{"compound": "TiBe12", "space_group": "I4/mmm", "measured": "a = 7.35 Å (Mn12Th type)", "method": "r²SCAN", "unit-cell edge length a [angstrom]": 7.320, "unit-cell edge length c [angstrom]": 4.157}
{"compound": "Bi7F11O5", "space_group": "C2, #5", "measured": "a = 13.524, b = 5.529, c = 9.189 Å (293 K, powder X-ray diffraction, on the paper's own axes)", "method": "AM05", "unit-cell edge length a [angstrom]": 13.494, "lattice parameter b [angstrom]": 5.618, "unit-cell edge length c [angstrom]": 9.203, "β angle [degrees]": 95.78}
{"compound": "demicheleite-(Cl) (bismuth sulfide chloride)", "measured": "a = 7.75, b = 3.994, c = 9.976 Å (powder X-ray diffraction, on the paper's own axes)", "method": "HSE06+D3", "unit-cell edge length a [angstrom]": 7.673, "lattice parameter b [angstrom]": 3.953, "unit-cell edge length c [angstrom]": 9.676}
{"compound": "barium thorium selenide Ba3ThSe7", "space_group": "Imm2, #44", "method": "AM05", "unit-cell edge length a [angstrom]": 5.790, "lattice parameter b [angstrom]": 12.430, "unit-cell edge length c [angstrom]": 9.478}